As measured, CsF (Fm-3m) has a band gap of 9.8 eV (single crystal, direct). According to G0W0 and the Bethe-Salpeter equation, for the lowest exciton, which may be dark or indirect, rocksalt CsF [Fm-3m] (with r2SCAN cell and atomic positions) (remark: estimated for the indirect exciton, with the direct one at 8.29 eV) has a calculated optical energy gap of 7.90 eV. Measurements on SiP (Cmc21) find a band gap of 1.71 eV. According to r2SCAN+rVV10 with independent particles and HSE06's gap, where absorption reaches 1 per μm, o-SiP (using the r2SCAN-rVV10 relaxed structure) (remark: by direct transitions alone, 0.72 eV above the indirect gap) has a calculated optical energy gap of 2.59 eV. As measured, Li2In2SiS6 (Cc) has a band gap of 3.61 eV (powder). According to G0W0 and the Bethe-Salpeter equation, for the lowest exciton, which may be dark or indirect, Li<sub>2</sub>In<sub>2</sub>SiS<sub>6</sub> [Cc] (with r2SCAN cell and atomic positions) has a calculated optical energy gap of 3.59 eV. When MgTe (P63mc) is measured, the band gap is 3.49 eV (β, wurtzite, direct). According to r2SCAN+rVV10 with independent particles and HSE06's gap, where absorption reaches 1 per μm, wurtzite MgTe (using the r2SCAN-rVV10 relaxed structure) has a calculated optical energy gap of 3.40 eV. Experimentally, SrGa2S4 (Fddd) has a band gap of 4.4 eV (orthorhombic). At the G0W0 and the Bethe-Salpeter equation, for the lowest exciton, which may be dark or indirect level, SrGa<sub>2</sub>S<sub>4</sub> (strontium gallium sulfide) [Fddd] (with r2SCAN cell and atomic positions) shows a calculated optical energy gap of 4.31 eV. Experiment gives BiSeI (Pnma) a band gap of 1.32 eV (SbSI type). According to r2SCAN+rVV10 with independent particles and HSE06's gap, where absorption reaches 1 per μm, BiSeI [Pnma] (using the r2SCAN-rVV10 relaxed structure) has a calculated optical energy gap of 2.23 eV. In experiments on CdSe (P63mc), the band gap is 1.74 eV (300 K). At the r2SCAN+rVV10 with independent particles and HSE06's gap, where absorption reaches 1 per μm level, wurtzite CdSe [P6<sub>3</sub>mc] (using the r2SCAN-rVV10 relaxed structure) shows a calculated optical energy gap of 1.62 eV. When BiTeI (P3m1) is measured, the band gap is 0.38 eV (trigonal layered ambient-pressure phase). At the r2SCAN+rVV10 with independent particles and HSE06's gap, where absorption reaches 1 per μm level, BiTeI [P3m1] (using the r2SCAN-rVV10 relaxed structure) shows a calculated optical energy gap of 1.77 eV. When K2Sn2S5 (C2/c) is measured, the band gap is 2.36 eV (monoclinic). According to G0W0 and the Bethe-Salpeter equation, for the lowest exciton, which may be dark or indirect, K<sub>2</sub>Sn<sub>2</sub>S<sub>5</sub> (potassium tin sulfide) [C2/c] (using the r2SCAN-rVV10 relaxed structure) (remark: estimated for the indirect exciton, with the direct one at 2.60 eV) has a calculated optical energy gap of 2.41 eV. In experiments on AgGaTe2 (I-42d), the band gap is 1.31 eV (chalcopyrite, 300 K, direct). At the r2SCAN+rVV10 with independent particles and HSE06's gap, where absorption reaches 1 per μm level, AgGaTe2 [I-42d] (on the r2SCAN+rVV10 structure) shows a calculated optical energy gap of 1.40 eV. Experiment gives RbBiGeS4 (monoclinic) a band gap of 2.23 eV. At the G0W0 and the Bethe-Salpeter equation, for the lowest exciton, which may be dark or indirect level, RbBiGeS4 [P21/c] (on the r2SCAN+rVV10 structure) (remark: estimated for the indirect exciton, with the direct one at 2.81 eV) shows a calculated optical energy gap of 2.70 eV. In the lab, CsYZnSe3 (Cmcm) shows a band gap of 2.41 eV ((010) face, optical). According to G0W0 and the Bethe-Salpeter equation, for the lowest exciton, which may be dark or indirect, CsYZnSe3 [Cmcm] (on the r2SCAN+rVV10 structure) has a calculated optical energy gap of 3.44 eV.